crystal; symmetry; system; functional; result; experiment
tetragonal NiPt3Zn4; I4/mmm; (213) surface plane, NSP calculation; r²SCAN; E_surf 1.69 J m⁻²; -
tetragonal Nb40W8Os16O; P-4m2; NSP calculation; r²SCAN; "density 12.65 g/cc; cohesive energy 7.26 eV atom⁻¹; DOS at EF 0.446 per eV per atom"; -
L10 NiPt; -; -; OFR2; "maximum local magnetic moment 0.77 μ_B; magnetization 0.48 T; abs((N_↑ − N_↓)/(N_↑ + N_↓)) at EF 57 %; energy change from FM to the most stable non-FM ordering 31 meV per magnetic atom"; "Ni0.5Pt0.5 (alloy, Fm-3m): ordered moment 0.28 μB (for Ni, magnetic diffuse neutron scattering); NiPt (disordered, Fm-3m): saturation moment per atom 0.25 μB (disordered, vibrating sample magnetometer)"
rhombohedral Si2O3Cl2; R-3; temperature: 300, carriers: electrons, doping: 19; AMSET in r2SCAN; "electron mobility at room temperature (AMSET) 95 cm2/V·s; Seebeck coefficient calculated with AMSET at room temperature and an electron concentration of 10¹⁹ cm⁻³ -209 μV K⁻¹; AMSET power factor at room temperature and optimal electron doping 2.8 μW/(cm K²)"; -
orthorhombic Ni11B8; Pbam; -; r²SCAN; V/N 8.3 Å³/atom; -
orthorhombic Fe3GaB4; Pmmm; (111) surface plane; r²SCAN; vacuum work function 4.66 eV; -
BeZnSi2As4; I-42m; -; r²SCAN; bulk modulus K 81 GPa; -
tetragonal W4ReSi10; I4/m; -; r²SCAN; calculated VBM–CBM gap 0.00 eV; -
triclinic Mn4(OH)9F7·H2O; P1; -; r2SCAN+rVV10; "shear modulus of elasticity 29 GPa; elastic modulus (E) 73 GPa"; -
Zr3Ti3W4Se6S14; P3; -; r2SCAN+rVV10; magnetic moment 0.00 μB/atom; -
CsTiNb2W8Si22N44; Pm; -; r²SCAN; "density 4.87 g/cc; decomposition energy (negative if stable) 25 meV per atom; cohesive energy 6.21 eV atom⁻¹; DOS at EF 0.08 per eV per atom"; -
defect chalcopyrite CdGa2Se4; -; start: r²SCAN; G0W0@r2SCAN; "minimum direct G0W0 band gap (r2SCAN starting point) 2.80 eV; r2SCAN-based G0W0 direct–fundamental gap difference 0.00 eV"; smallest direct gap 2.41 eV (optical absorption)